ZrNb3C2N2 (space group P3m1, #156) was studied in DFT-r2SCAN, where its cell parameter a equals 3.085 Å and its c-axis lattice parameter equals 10.95 Å. The (0 0 1) surface plane of FeB-type titanium monosilicide (space group Pnma, #62) (7.5 Å film) was studied in AM05 (remark: doubtful: it includes the strain energy of another functional's geometry), where its E_surf equals 2.77 J/m2. Within DFT-PBEsol, substitutional yttrium on the scandium site (YSc) in ScGa2AlN4 (space group P-42m, #111) (1 in 4) is found to have an energy of substitution of 0.98 eV. The (11-20) surface plane of RhPt (space group R-3m, #166) (6.8 Å film) was studied in DFT-PBEsol, where its average DOS within approximately ±0.2 eV of the Fermi level equals 1.877 states/eV per atom. Substitutional tantalum on the hafnium site (TaHf) in cubic Laves phase HfZn2 (12.5% Ta) was studied in DFT-r2SCAN, where its cell parameter a equals 7.247 Å, its mean distance between the dopant and its 16 nearest neighbours equals 3.013 Å and its per-atom volume change ΔV/V_0 equals -1.212 %. Within SevenNet-0+D3(BJ) (machine-learned potential), Rb4AlGa3O8 (space group P-4m2, #115) is found to have a highest Γ-point phonon frequency of the simulation cell of 931.6 cm-1. Within DFT-PBE, KLaAl8 (space group C2/m, #12) is found to have an average DOS within approximately ±0.4 eV of the Fermi level of 0.339 states/eV per atom. Within DFT-PBE, CuAl3 (space group C2/m, #12) is found to have an average DOS within approximately ±0.4 eV of the Fermi level of 0.337 states/eV per atom. The (010) surface of In3GaAlP5 (space group Imm2) (4.0 Å film) was studied in DFT-PBEsol, where its E_surf equals 0.63 J/m2. Substitutional gallium on the aluminum site (GaAl) (site 1 of 2) in In5Al2P7 (space group Cm, #8) (1 in 6) was studied in r2SCAN+D4, where its calculated widest band gap in the vicinity of the Fermi level equals 1.543 eV and its calculated E_gap (HOMO-LUMO) equals 1.543 eV. A neutral B interstitial in NiAs-type NiTe (space group P63/mmc) (under +0.5% of biaxial strain in the (0001) plane, 32-atom cell, Te-rich) was studied in optB86b-vdW (remark: doubtful: it includes the strain energy of another functional's geometry), where its formation energy E_f equals 3.07 eV. Within SevenNet-0 (machine-learned potential), MgGeO3 (magnesium metagermanate) (space group C2/m, #12) is found to have a modulus of rigidity (Hill average) of 63.66 GPa and a VRH Young's modulus of 160.9 GPa. Within DFT (LDA), BaPbTi2O6 (space group I4mm, #107) is found to have a V/N of 12.2 Å³ per atom. The (11-20) surface plane of Cu2SeBr (space group R3m, #160) (7.7 Å film) was studied in DFT-PBEsol, where its average DOS within approximately ±0.2 eV of the Fermi level equals 0.537 states/eV per atom. Within rSCAN, the (11-20) surface plane of SnGe2SeTe2 (space group P3m1, #156) (4.2 Å film) (remark: doubtful: it includes the strain energy of another functional's geometry) is found to have an E_surf of 0.19 J/m2. The (10-10) surface plane of delta-AuSn (space group P6_3/mmc, #194) (11.5 Å film) was studied in DFT-PBE, where its E_surf equals 0.54 J/m2. AlIn2GaN4 (space group Pm, #6) was studied in DFT-PBE, where its mean In–neighbor distance (4 nearest neighbors) equals 2.141 Å and its mean Al–neighbor distance (4 nearest neighbors) equals 1.964 Å. Within SevenNet-l3i5 (machine-learned potential), Si2CO6 (space group C2) is found to have an incompressibility of 72 GPa. A two-dimensional crystal of Y2Bi2Se3Te3 (space group Cm, #8) (2 layers) was studied in PBE+D3(BJ) (remark: doubtful), where its EA equals 3.66 eV. AuCuSn2 (space group P-3m1) was studied in PET-MAD-S 1.6 (machine-learned potential), where its C44 equals 31.18 GPa. Within DFT-PBEsol, the (11-20) surface plane of CaTiO2Te (space group P3m1, #156) (5.5 Å film) is found to have an EA of 3.61 eV. Sn substituting for Ge in GeSiO4 (space group P-421m) (1 in 4) was studied in DFT-PBE, where its calculated widest band gap in the vicinity of the Fermi level equals 2.342 eV and its calculated E_gap (HOMO-LUMO) equals 2.342 eV. ordered Al1.5Ga0.5O3 (space group Cm, #8) was studied in PBE+D3(BJ) (remark: doubtful: it includes the strain energy of another functional's geometry), where its enthalpy of formation equals -2.75 eV atom⁻¹. BaAl4 (space group I4/mmm, #139) was studied in WC, where its average DOS within approximately ±0.2 eV of the Fermi level equals 0.275 states/eV per atom. As measured, SiO2 (P41212) has a formation enthalpy of -907.8 kJ/mol (alpha cristobalite, 298 K). Within revPBE, low cristobalite (silicon(IV) oxide) (remark: doubtful: it includes the strain energy of another functional's geometry) is found to have an enthalpy of formation of -2.45 eV atom⁻¹. Within DFT (LDA), the (1 0 0) surface plane of MgAl2 (space group Cmcm, #63) (4.2 Å film) is found to have a work function Φ of 3.62 eV. Within DFT-PBEsol, the (0 1 0) surface plane of InGaAlP3 (space group Cm, #8) (5.9 Å film) is found to have an EA of 4.96 eV. In experiments on TiO2 (rutile, P42/mnm), the mean surface energy is 2.2 J/m² (calorimetry). Within DFT-r2SCAN, the (001) surface of TiO2 (space group Pnma) (18.0 Å film) is found to have an E_surf of 0.86 J/m2. Within DFT-PBEsol, B2 SrCd is found to have an average DOS within approximately ±0.4 eV of the Fermi level of 0.709 states/eV per atom. As measured, undoped Li2CdGeSe4 (Pna21) has a band gap of 2.5 eV (powder, diffuse reflectance). Within DFT-PBE, substitutional zinc on the cadmium site (ZnCd) in Li2CdGeSe4 (space group I-42m, #121) (1 in 5) is found to have a calculated widest band gap in the vicinity of the Fermi level of 1.299 eV and a calculated E_gap (HOMO-LUMO) of 1.299 eV. Within DFT-PBEsol, a two-dimensional crystal of ordered MoS1.5Se0.5 is found to have an EA of 4.00 eV. Neutral hydrogen in an interstitial position (H(i)) in PbTiO3 (lead(II) titanate) (space group P4mm, #99) (30-atom cell, from the pure elements) was studied in DFT (LDA), where its formation energy E_f equals 0.91 eV.